According to the study of adsorption in HSE06 (starting from r2SCAN's structures), the (100) surface plane of GaN (P42/mnm) (slab: large) has an adsorption energy of H by HSE06 of -0.13 eV.
At the r²SCAN level, the (001) surface plane of Ba4Mg4SbAs3F4 (P4mm) (remark: may be polar) shows a surface energy of 0.79 J/m2.
At the r²SCAN level, the (2-1-11) surface plane of NaLuF4 (P3) shows a surface energy of 0.76 J/m2.
In experiments on LaTaO4 (monoclinic P21/c), the electronic permittivity is 4.63 (ceramic, 300 K, infrared reflectivity fit). At the r²SCAN level, LaTaO4 (P2/c) shows an electronic permittivity of 4.34, a lowest optical vibration at Γ of 102 cm⁻¹ and a highest vibration at Γ, with the longitudinal shift of 812 cm⁻¹.
According to r²SCAN, the (11-20) surface plane of Zr4W3Re5 (R-3m) has a surface energy of 3.05 J/m2.
According to DD-RSH-CAM, Mg2Ti3O8 (P63mc) has a theoretical excess of the least direct gap over the band gap by DD-RSH-CAM of 0.15 eV.
According to r2SCAN+rVV10, Rb(HNO3)2(NO3) (P1) has a bulk modulus of 12 GPa.
According to HSE06+D3, PbAsO2I (Cc) has a volume of 21.0 Å³/atom.
According to r2SCAN+rVV10, Mg8Hg7RhTe16 (R3m) has a volume of 33.5 Å³/atom.
At the r²SCAN level, BiSbSiO6 (P312) shows a shear modulus of 81 GPa and a Young's modulus of 210 GPa.
According to r²SCAN, the (211) surface of MgZr2Cu2 (P4/mbm) has a surface energy of 1.67 J/m2.
According to r²SCAN, HgBeF4 (Ama2) has a bulk modulus of 58 GPa.